Simulation summary

| Formula | Symmetry | Case | Functional | Remark | Result | experiment |
|---|---|---|---|---|---|---|
| CdInGaSe4 | P222 | - | r²SCAN | - | formation energy -0.73 eV per atom | - |
| Fe4Pd2AlBi | R3m | - | PET-OMat-S (machine-learned potential) | - | lowest optical phonon at the zone centre (negative if imaginary) 74.66 cm⁻¹ | - |
| ScInO3 | R32 | +1% biaxial strain in the (0001) plane | GGA-PBEsol | - | calculated smallest direct gap 2.978 eV | - |
| VNF | Cmmm | on the lattice of NbNF | HSE | - | largest spin moment on one atom 1.522 μB | - |
| wurtzite AlN | - | at 5 GPa | GGA-PBEsol | - | lattice constant a 3.092 Å; lattice constant c 4.944 Å; density 3.325 g/cm³; mean distance to the nearest neighbour 1.878 Å; shortest distance from N to its first shell of neighbours 1.878 Å; longest distance from N to its first shell of neighbours 1.890 Å | AlN (hexagonal, P63mc) at ambient pressure: a = 3.11, c = 4.979 Å; AlN (wurtzite, P63mc) at ambient pressure: density = 3.3 g/cm³ (298 K) |
| MgHgS2 | P-4m2 | -2.4% biaxial strain in the (001) plane | PET-MAD-S 1.6 (machine-learned potential) | - | volume 24.0 Å³ per atom | - |
| rock-salt NaBr | Fm-3m | +0.75% biaxial strain in the (111) plane | HSE | - | calculated smallest direct gap 5.134 eV | unstrained NaBr (Fm-3m): band gap = 7.4 eV |
| NaLiAs2F12 | R-3m | - | rSCAN | - | calculated smallest direct gap 5.585 eV | - |
| W2MoGe2Si4 | Cm | - | GGA-PBEsol | - | density of states within about 0.2 eV of the Fermi level 0.132 states/eV per atom | - |
| AlB5As6 | Amm2 | - | r2SCAN+rVV10 | doubtful | density of states within about 0.4 eV of the Fermi level 0.055 states/eV per atom | - |
| LuScTa2O8 | C2 | -3% biaxial strain in the (001) plane | GGA-PBE | - | volume 11.4 Å³ per atom | - |
| MgZnO2 | Pmc21 | - | DFT-LDA | doubtful | hole mass (harmonic mean over directions) 0.983 m_e | - |
| Re2MoO9 | P4/mmm | - | DFT-LDA | doubtful: it includes the strain energy of another functional's geometry | formation energy -2.07 eV per atom | - |
| YPdC2 | Amm2 | - | RPBE | doubtful: it includes the strain energy of another functional's geometry | formation energy -0.24 eV per atom | - |
| L12 Ni3Mn | - | -0.5% biaxial strain in the (111) plane | MACE-MPA-0 (machine-learned potential) | - | volume 11.4 Å³ per atom | unstrained Ni3Mn (Pm-3m): volume = 11.60 Å³/atom (diffraction) |
| Hf3Si3N8 | R3 | - | HSE06@PBE | - | calculated band gap 4.05 eV | - |
| Lu | P63/mmc | -0.75% uniaxial strain along [0001] | GGA-PBE | - | density of states within about 0.2 eV of the Fermi level 1.702 states/eV per atom; mean Fermi velocity 3.005 10⁵ m/s; uniaxial stress, positive in tension -0.714 GPa | - |
| MgPbSn | Fmmm | - | LDA (VWN) | - | density of states within about 0.2 eV of the Fermi level 0.478 states/eV per atom | - |
| CoRu3 | P-6m2 | - | GGA-PBE | doubtful | formation energy 0.16 eV per atom | - |
| In3Ga5As8 | P3m1 | - | GGA-PBE | - | volume 26.0 Å³ per atom | - |
| ScB2N3 | P3m1 | - | GGA-PBE | - | formation energy -0.71 eV per atom | - |
| Sr2HfZrO6 | I4/m | - | GGA-PBE | - | calculated band gap 3.89 eV | - |
| ZrWB4 | P-6m2 | - | GGA-PBE | - | calculated band gap 0.00 eV | - |
| AlBN2 | P-6m2 | - | HSE | - | calculated band gap 4.20 eV | - |
| SnSiC2 | P3m1 | -2% uniaxial strain along [0001] | PET-MAD-S 1.6+D3(BJ) (machine-learned potential) | - | volume 12.9 Å³ per atom | - |
| GeSi2N4 | Pm | -1.6% biaxial strain in the (100) plane | PET-OMat-S+D3(BJ) (machine-learned potential) | - | volume 10.9 Å³ per atom | - |
| Ti3CrCN3 | Cm | -3% uniaxial strain along [001] | r²SCAN | - | lattice constant a 9.959 Å; lattice constant b 3.022 Å; lattice constant c 5.014 Å; density 5.572 g/cm³; mean distance to the nearest neighbour 2.059 Å; shortest distance from Ti to its first shell of neighbours 2.039 Å | - |
| Ba2ScBiO6 | P4/mmm | - | GGA-PBE | - | volume 15.5 Å³ per atom | - |
| CsLiZnF4 | P4/mmm | at 6 GPa | GGA-PBE | - | calculated band gap 4.03 eV | - |
| wurtzite SiGe | - | +2.4% uniaxial strain along [11-20], other dimensions held | GFN1-xTB (tight binding) | - | lowest optical phonon at the zone centre (negative if imaginary) 64.24 cm⁻¹ | - |
| cubic Ag2O | - | +1.6% uniaxial strain along [110], other dimensions held | GGA-PBE | - | energy relative to the unstrained cell 0.843 meV/atom; uniaxial stress, positive in tension 1.122 GPa | - |
| GeSSe | P3m1 | - | r2SCAN+D3(BJ) | - | volume 21.2 Å³ per atom | - |